PET-OMat-S (machine-learned potential) predicts that SrNiGeN (P4/nmm) has a lowest Γ-point phonon frequency excluding acoustic modes (imaginary reported as negative) of 91.35 cm-1.

r2SCAN gives Ge substituting for Se (site 2 of 3) in ZrSe3 (P21/m) (1 in 24) (remark: doubtful: it includes the strain energy of another functional's geometry) a substitution energy E_sub of 1.5 eV.

r2SCAN predicts that orthorhombic W2Nb4Si3Ge (Amm2) has a D_calc of 9.603 g/cm3, a ⟨dNN⟩ of 2.524 angstrom, an a-axis lattice constant of 3.540 angstrom, a b of 9.361 angstrom, a c of 9.354 angstrom and an average distance d_avg from Si to the 9 nearest atoms of 2.597 angstrom.

PBEsol predicts that a neutral tungsten antisite on the chromium site in trigonal CrW5N6 (P3m1) (calculated in a cell of 48 atoms) has an electronic DOS in a window of about ±0.4 eV centered on the Fermi energy of 0.645 states/eV per atom, a spin polarisation near the Fermi level of 0.95 %, a total spin moment per cell of 4.628 μ_B and a maximum local spin moment of 1.227 μ_B.

HSE03 predicts that monoclinic In3Se4 (C2/m) has a calculated bandgap of 0.0 eV. Measurements on In3Se4 (phase not stated) find an optical gap of 0.55 eV (approximate, self-doped n-type).

PBEsol predicts that neutral interstitial hydrogen in orthorhombic GaNiRuMg (Pmmm) (calculated in a cell of 32 atoms) has an electronic DOS in a window of about ±0.4 eV centered on the Fermi energy of 0.516 states/eV per atom.

vdW-DF2 predicts that the (010) facet of triclinic Hg2Cd3STe4 (P1) (d_slab = 6.7 Å) has an E_vac − E_CBM of 4.5 eV.

OFR2 gives indium-site silver in hexagonal InNi3 (1 in every 6 substituted) an electronic DOS in a window of about ±0.4 eV centered on the Fermi energy of 1.088 states/eV per atom, a spin polarisation near the Fermi level of -35.95 % and a maximum local spin moment of 0.322 μ_B.

r2SCAN predicts that the neutral scandium self-interstitial in tetragonal In9Sc2Ca (P4/mmm) (24-atom simulation cell, with respect to the elemental phases) has an energy of formation of 1.8 eV.

r2SCAN+SOC gives the (001) facet of cubic CuBaSi (P213) (d_slab = 13.1 Å) an electronic DOS in a window of about ±0.2 eV centered on the Fermi energy of 0.581 states/eV per atom.

HSE06 gives Zr substituting for Ti (site 2 of 2) in Al4Ti3C6 (R-3m) (1 in 12) an electronic DOS in a window of about ±0.4 eV centered on the Fermi energy of 0.108 states/eV per atom.

HSE06 gives oxygen-site fluorine (6-fold site) in 12R-Mn3CeBa4O12 (1 in every 36 substituted) (remark: not the ground state) a calculated maximum bandgap in the neighbourhood of the Fermi energy of 1.623 eV, a calculated energy separation between the highest filled and lowest empty states of 1.081 eV, a total spin moment per cell of 26 μ_B and a maximum local spin moment of 2.592 μ_B.

PBEsol predicts that monoclinic CdLiKO2 (C2/m) has a volume of 15 Å³ per atom.

rev-vdW-DF2 gives sulfur-site antimony (site 1 of 3) in orthorhombic InCu3BaS4 (Ama2) (1 in every 16 substituted) a calculated maximum bandgap in the neighbourhood of the Fermi energy of 0.592 eV and a calculated energy separation between the highest filled and lowest empty states of 0.000 eV. As measured, undoped InCu3BaS4 (Ama2) has a band gap of 2.02 eV (UV-vis diffuse reflectance).

WC predicts that the (10-10) facet of trigonal AgPt2Mg6 (P-3m1) (d_slab = 8.0 Å) has an E_vac − EF of 3.5 eV.

r2SCAN gives a neutral lanthanum antisite on the barium site in trigonal Fe3LaBa2O9 (P-3m1) (calculated in a cell of 45 atoms) a mean radial displacement of the defect's first coordination shell (positive outward) of -0.091 angstrom and a largest displacement magnitude among host-lattice atoms of 0.114 angstrom.

PET-MAD-S 1.6+D3(BJ) (machine-learned potential) gives rhombohedral Sb4SeTe5 (R3m) a formation enthalpy of -0.2 eV atom⁻¹.

PET-OMat-S (machine-learned potential) predicts that Zr2Ni3 (Cmce) has a volume of 15 Å³ per atom.

r2SCAN+SOC predicts that the (100) surface of SrRhBi (P21/m) (10.9 Å film) has a calculated bandgap of 0.0 eV.

PBEsol+DMFT gives hexagonal Ni2La2SbP (P-6m2) a highest long-lived on-site d-electron moment in the paramagnetic (PM) phase of 0.060 μ_B and a largest instantaneous d-shell magnetic moment of 0.999 μ_B.

LDA predicts that a neutral gallium monovacancy (site 1 of 2) in rhombohedral Al3Ga4As7 (R3) (calculated in a cell of 56 atoms) has a calculated maximum bandgap in the neighbourhood of the Fermi energy of 0.810 eV and a calculated energy separation between the highest filled and lowest empty states of 0.000 eV.

PBEsol gives the (110) facet of orthorhombic titanium monoselenide (Pnma) (d_slab = 4.5 Å) a VBM depth below vacuum of 4.1 eV.

r2SCAN predicts that the (110) facet of monoclinic cobalt phosphosulfide (P21/c) (d_slab = 11.3 Å) has an E_vac − E_CBM of 4.9 eV.

HSE06 predicts that TiFeCuAl (F-43m) has an electronic DOS in a window of about ±0.4 eV centered on the Fermi energy of 0.602 states/eV per atom.